Computed values

Ni9Ga2Ge (P4/mmm)
functional: r²SCAN
first-neighbor distance r(Ni–Ga): 2.50 Å
first-neighbor distance r(Ni–Ge): 2.50 Å
nearest-neighbour Ni–Ni distance: 2.50 Å

Na2CaMgF6 (P21/c)
functional: r²SCAN
average volume per atom: 12.6 Å³/atom

AgGaSnSe4 (I-4)
functional: r²SCAN+rVV10
per-atom electron population of the occupied Ag(4d) states: 9.8
centroid of the occupied Ag 4d PDOS (E_VBM = 0): -2.96 eV
per-atom electron population of the occupied Ga(4s) states: 1.0
centroid of the occupied Ga 4s PDOS (E_VBM = 0): -7.27 eV
per-atom electron population of the occupied Ga(4p) states: 1.8
per-atom electron population of the occupied Sn(5s) states: 1.3

ThCr2Si2-type LaCo2P2 (I4/mmm)
functional: r²SCAN
DOS at EF: 0.49 per eV per atom

SrCrF5 (C2/c)
functional: r²SCAN+U shifted to the HSE06 gap
absorption threshold for vertical transitions at α = 1 μm⁻¹: 6.86 eV
calculated optical absorption onset relative to Eg: 1.79 eV
absorption threshold for vertical transitions at α = 10 μm⁻¹: 8.45 eV
absorption coefficient at 589 nm from direct transitions: 0.00 per μm
ideal solar cell efficiency for a 0.5 μm thick absorber with direct absorption only: 0.0 %

alpha-Ta2C
functional: r²SCAN
worst-axis ρ0λ: 24.1 ×10⁻¹⁶ Ω m²

CsScV2O7 (C2)
functional: r²SCAN
calculated min. direct gap: 3.83 eV

BaSr4Pd (C2/m)
functional: r²SCAN
magnetic moment per atom: 0.03 μB per atom

CrFePd4 (P4/mmm)
functional: r²SCAN
Vzz(Cr): 0.31 ×10²¹ V/m²
electric field gradient asymmetry η at the chromium nucleus: 0.00
Cr quadrupolar coupling magnitude: 1.13 MHz
highest nuclear quadrupole resonance frequency of chromium: 0.564 MHz
Vzz(Fe): 2.90 ×10²¹ V/m²
electric field gradient asymmetry η at the iron nucleus: 0.13

InSe2 (C2/m)
functional: r²SCAN+rVV10
B/G: 2.29
longitudinal acoustic velocity: 3.04 km s⁻¹
sound velocity vT (shear mode): 1.60 km s⁻¹
average speed of sound: 1.79 km s⁻¹
TD: 179 K
minimum lattice thermal conductivity: 0.39 W m-1 K-1

PtP2 (Pnnm)
functional: r²SCAN
average volume per atom: 16.1 Å³/atom
experimental value: PtP2 (Pa-3): volume 15.40 Å³/atom (diffraction)

MgAu5Zn6 (Immm)
functional: r²SCAN
E_f: -0.24 eV/atom

Ba2Cd2As3 (C2/m)
functional: r²SCAN+rVV10
effective mass of electrons along the crystallographic b axis: 0.21 m_e
electron effective mass me* at 12° from the (001) normal: 0.22 m_e
electron effective mass me* at 12° from a: 2.0 m_e

CsHgGa2I8 (P-3)
functional: r²SCAN+rVV10
density of states effective mass for electrons: 0.46 m_e
conduction band effective density of states Nc at 300 K: 7.9e+18 cm^-3
energy separation to the next conduction band of the same spin: 1.52 eV
hole mass: 3.1 m_e
mdh*: 6.8 m_e
Nv at 300 K: 4.4e+20 cm^-3

CaEu2AsBr3 (P4/mmm)
functional: r²SCAN+rVV10
interband ε2 at 0.5 eV: 6.1
interband ε2 at 0.75 eV: 3.8
interband ε2 at 1 eV: 2.3
interband ε2 at 1.25 eV: 1.6
interband ε2 at 1.5 eV: 1.3
interband ε2 at 2 eV: 2.3

V12P7 (P-6)
functional: r²SCAN
spectral width of the indefinite-permittivity range: 0.00 eV
mean imaginary dielectric constant ε₂ due to interband transitions at wavelengths of 800 to 2500 nm: 58